1. PtAuCuIn (space group I-4m2), (100) surface, 8.0 Å film: GGA-PBEsol calculated bandgap 0.00 eV
2. WSi₂C₃ (space group Imm2, No. 44), (010) facet, slab thickness = 19.1 Å: vdW-DF-cx calculated bandgap 0.00 eV
3. Ba₃Bi₄O₁₂ (space group Im3̄, No. 204), neutral interstitial bismuth (Biᵢ), relative to the pure elements, supercell of 38 atoms: rev-vdW-DF2 (remark: doubtful: it includes the strain energy of another functional's geometry) formation energy -3.36 eV
4. MgSnSi₂O₆, nanosheet: HSE (remark: doubtful) ionization potential (IP) 5.26 eV
5. Hf₂Sn₂PtSe₁₀, nanosheet: HSE12 calculated maximum bandgap in the neighbourhood of the Fermi energy 1.755 eV, calculated E_gap (HOMO-LUMO) 1.755 eV
6. Y₃TiFe₈ (space group Cm, No. 8): r²SCAN (remark: doubtful) density of states within about 0.4 eV of the Fermi energy 0.794 states/eV per atom, electron spin polarization in an energy window around EF -56.85 %, highest spin moment of any atom 2.581 Bohr magnetons
7. BaCoGa6 (space group P4/mmm): r²SCAN density of states within about 0.4 eV of the Fermi energy 0.495 states/eV per atom
8. PtPd₆Au₂ (space group C2/m, No. 12): MACE-MPA-0 (machine-learned potential) volume per atom 16.0 Å3/atom
9. CaTiN₂ (space group Pmmn, No. 59), (100) facet, slab thickness = 9.0 Å: HSE electron affinity 1.68 eV
10. Ta₆WC₇ (space group P1̄, No. 2), neutral boron in an interstitial position (Bᵢ), relative to the pure elements, supercell of 42 atoms: GGA-PBEsol (remark: doubtful: it relaxed to a cell whose proportions differ from the given one's by over 8%) formation energy 2.88 eV
11. Nb3Mo2CrC4N2 (space group C2/m): GGA-PBEsol (remark: not the ground state; doubtful) mean N–neighbor distance (6 nearest neighbors) 2.180 angstrom, mean C–neighbor distance (6 nearest neighbors) 2.201 angstrom
12. TiMoS2Se2 (space group P3m1), neutral Mo vacancy, 24-atom cell: DFT-LDA (remark: doubtful: the cell, or its vacuum, may be too small for this result) density of states within about 0.4 eV of the Fermi energy 0.477 states/eV per atom
13. tetragonal strontium hafnium oxide, substitutional yttrium impurity at the hafnium site (Y_Hf), 1 out of 6: r²SCAN (remark: doubtful: the cell's symmetry or starting geometry may have kept it from a lower structure) average distance from the impurity site to the 6 nearest atoms 2.228 angstrom
14. CoCu2Al (space group R3m), (11-20) surface, 6.5 Å film: HSE net magnetization 0.46 μ_B/atom
15. Co2Pt3Cu (space group P4/mmm), (101) surface, 7.8 Å film: AM05 (remark: doubtful: it includes the strain energy of another functional's geometry) surface energy σ 2.49 J m-2
16. zirconium tungstate, substitutional sulfur impurity at the oxygen site (S_O) (1-fold site) in a sheet, 1 out of 24: HSE12s (remark: doubtful) electron affinity 4.98 eV
17. lithium platinate (space group C2/m, No. 12): r²SCAN lattice parameter a 5.195 angstrom, lattice constant b 8.986 angstrom, lattice parameter c 5.071 angstrom; vs lab value: a = 5.184 Å (on the paper's own axes)
18. Li2Cd2Ti (space group P4/m): GAM net magnetization 0.43 μ_B/atom
19. TiCr₂MnO₈ (space group Cm, No. 8): r²SCAN0 highest spin moment of any atom 2.653 Bohr magnetons, mixing energy relative to Cr₃MnO₈ and Ti₃MnO₈ in the Cm structure -0.522 meV atom⁻¹
20. Mg₂Ag₃In (space group P3̄m1, No. 164), (112̄0) facet, slab thickness = 7.0 Å: DFT-LDA (remark: doubtful) density of states within about 0.2 eV of the Fermi energy 0.416 states/eV per atom
21. L12 titanium trialuminide, substitutional vanadium impurity at the titanium site, 1 out of 8: WC density of states within about 0.4 eV of the Fermi energy 0.601 states/eV per atom
22. MnFe₈ (space group I4/mmm, No. 139): GGA-PBEsol formation energy per atom 0.03 eV/atom
23. RbAgH₂Br₄ (space group I222, No. 23), (010) facet, slab thickness = 12.1 Å: r²SCAN+D3(BJ)-ATM (remark: doubtful: the cells may differ in a second way, such as a distortion that only some of them made, so their differences needn't come from the stated change) surface energy σ 0.14 J m-2
24. Fe₃Co₄Al (space group P4/mmm, No. 123), substitutional ruthenium impurity at the cobalt site (Ru_Co), 1 out of 16: SOGGA density of states within about 0.4 eV of the Fermi energy 0.699 states/eV per atom, electron spin polarization in an energy window around EF -42.07 %, highest spin moment of any atom 2.772 Bohr magnetons
25. ZrTi₂Co₂Si₃ (space group Cmcm, No. 63): BEEF-vdW (remark: doubtful: it includes the strain energy of another functional's geometry) formation energy per atom -0.77 eV/atom
26. Ba₂PoMnO₆ (space group Fm3̄m, No. 225): vdW-DF-C09 (remark: not the ground state) net magnetization 0.30 μ_B/atom
27. Cd2HgSSeTe (space group C2): PET-OMat-S (machine-learned potential) transverse wave speed cT in a polycrystalline solid 1.562 km/s, Debye temperature from elastic wave velocities 166.6 K
28. WMo₂S₅Te, neutral sulfur vacancy (V_S) (site 5 of 5) in a sheet, 27 atoms per supercell: GGA-PBEsol (remark: doubtful) ionization potential (IP) 5.14 eV
29. BaMg₂Ag₂Ga₂ (space group R3̄m, No. 166): r²SCAN+SOC density of states within about 0.2 eV of the Fermi energy 0.526 states/eV per atom
30. InAl₄As₃Sb₂ (space group Imm2, No. 44), (010) facet, slab thickness = 4.2 Å: HSE electron affinity 3.44 eV
31. CoAl6Si2 (space group P31m), Ge substituting for Si, 1 in 12: rMS-RPBEl (remark: doubtful: it includes the strain energy of another functional's geometry) substitutional energy -0.11 eV
32. disodium hexafluorozirconate (space group P3̄1m, No. 162), neutral argon in an interstitial position (Arᵢ), relative to the pure elements, supercell of 27 atoms: DFT-LDA (remark: doubtful: it includes the strain energy of another functional's geometry) formation energy 1.22 eV